DFT results

According to PBE, CoGe6NiRu (P3m1, No. 156) has a lattice constant a of 4.069 Å, a lattice constant c of 10.13 Å, a density of 7.483 g/cm³, a mean distance to the nearest neighbour of 2.469 Å and a shortest distance between two atoms of 2.412 Å.
According to PBE, neutral antisite vanadium on the molybdenum sublattice in MoS4V (P-6m2, No. 187) (24-atom supercell, elemental reference states) (remark: doubtful: it includes the strain energy of another functional's geometry) has a defect formation energy of 0.1 eV.
At the LDA level, a freestanding sheet of ordered In0.25Ga0.75Se (Cm, No. 8) (thickness 1 layer) (remark: doubtful) shows a hole mass (harmonic mean over directions) of 4.670 m_e.
At the PBE+D3(BJ) level, the Ga_Sn defect in Se6Sn2Ti (P-3m1, No. 164) (1 of 8 replaced) shows a substitution energy of 0.2 eV.
At the MACE-MPA-0 (machine-learned potential) level, a neutral H interstitial in hexagonal Gd2O3 (P-3m1) (30-atom cell, O-rich) shows a defect formation energy of 0.4 eV.
At the PBEsol level, Cs2SnI6 (Fm-3m) shows a volume of 43 Å³/atom. As measured, it has a volume of 43.67 Å³/atom (293 K, diffraction).
At the PBE level, gold diantimonide (Pa-3, No. 205) shows a lattice constant a of 6.781 Å. Measurements on it find a = 6.658 Å (C2).
According to r2SCAN, a (001) slab of KS2Sb (C2/c, No. 15) (11.7 Å thick) has a theoretical smallest direct gap of 1.645 eV. Experimentally, bulk KS2Sb (C2/c) has a band gap of 1.67 eV (polycrystal, 300 K, database entry flagged as not calculated).
According to LDA, Sn substituting for Nb in ScNbIr6B (F-43m) (1 in 4) (remark: doubtful: it includes the strain energy of another functional's geometry) has a substitution energy of 1.5 eV.
According to rev-vdW-DF2, a freestanding sheet of P2PtSe6Sn (C2, No. 5) (2 monolayers) has an electron affinity of 4.7 eV.
At the SCAN level, a freestanding sheet of ordered GaTe0.5S0.5 (R3m, No. 160) (2 monolayers) (remark: doubtful) shows an ionization energy of 5.7 eV.
According to LDA, GePt6Si2 (P-6, No. 174) has a density of states within about 0.4 eV of the Fermi level of 0.230 states/eV per atom.
According to PBEsol, HfN3Ti2 (I4/mmm, No. 139) has a density of states within about 0.2 eV of the Fermi level of 0.360 states/eV per atom.
At the LDA level, the neutral C_i defect in rock-salt zirconium nitride (Fm-3m, No. 225) (calculated in a cell of 32 atoms) shows a density of states within about 0.4 eV of the Fermi level of 0.296 states/eV per atom.
At the HSE06@PBE level, the (11-20) surface of MgHgSe2 (P3m1) (8.5 Å film) shows a theoretical band gap of 2.3 eV.
According to PBE, AsGa6P3Sb2 (P1, No. 1) has a hole mass (harmonic mean over directions) of 0.119 m_e.